DFT results

At the PBEsol level, Ba2LaNbO6 in C2/m (-0.75% (010) biaxial strain) shows a calculated band gap of 3.10 eV.
At the HSE06 level, Li2SnBr4Cl2 in I4/mmm shows a calculated band gap of 2.60 eV.
According to GW (G0W0 from LDA), tetragonal BaTiO3 in P4mm has a calculated band gap of 3.40 eV. Experiment gives it a band gap of 3.2 eV.
According to PBE, La2TaAsO8 in Cm has a calculated band gap of 1.76 eV.
At the optB88-vdW level, SnGe in F-43m (+1.5% shear strain between [110] and [001]) shows a calculated band gap of 0.00 eV.
According to HSE06, A-Gd2O3 (-1% (0001) biaxial strain) (remark: doubtful: the k-points may have missed a band edge, or a crossing of bands) has a calculated band gap of 5.59 eV. Experiment gives unstrained Gd2O3 (bixbyite, Ia-3) a band gap of 5.3 eV.
According to PBE, Nb2O5 in Pmmn has a calculated band gap of 2.33 eV. Experimentally, Nb2O5 (amorphous) has a band gap of 3.4 eV.
At the PBEsol level, LiIrAl2 in Fm-3m shows a calculated band gap of 0.00 eV.
According to LDA, MgI2O6 in P21 (strained +2.25% in shear between [010] and [001]) has a calculated band gap of 3.17 eV.
According to PBE, GaAlN2 in P3m1 (+1.5% (0001) biaxial strain) has a calculated band gap of 2.75 eV.
At the PBE level, CuSbOS in R3m (at 4 GPa) shows a calculated band gap of 0.73 eV.
According to HSE06@PBE, SnSi5Ge6 in C2 has a calculated band gap of 1.01 eV.
At the LDA level, ceria (CeO2) shows a calculated band gap of 1.97 eV. In the lab, it shows a band gap of 3.2 eV (cubic).
According to HSE06@PBE, AlGa3O6 in Cm (+1.5% (001) biaxial strain) has a calculated band gap of 4.30 eV. Experiment gives Al0.5Ga1.5O3 (alloy, monoclinic beta, C2/m) a band gap of 5.15 eV (film, XPS energy loss onset).
According to PW91, a sheet of TiSnS4 (remark: doubtful: the gap is so narrow that the bands may be crossed or inverted) has a calculated band gap of 0.08 eV.
According to AM05, As2Sb2Se3Te3 in C2/m has a calculated band gap of 0.00 eV.